{"compound": "Cr23C6", "space_group": "Fm-3m", "method": "PBE+D3", "spin moment of Cr [μB]": 0.00}
{"compound": "alpha-Cr2O3", "method": "LAK", "spin moment of Cr [μB]": 2.41, "experimental value": "ordered moment 2.76 μB (corundum, for Cr)"}
{"compound": "CrNaSi2O6 pyroxene", "method": "BLYP", "spin moment of Cr [μB]": 2.37, "experimental value": "ordered moment 2.3 μB (for Cr)"}
{"compound": "spinel Cr2HgS4", "method": "PBE+U", "spin moment of Cr [μB]": 2.95, "experimental value": "ordered moment 2.71 μB (for Cr, 4.2 K)"}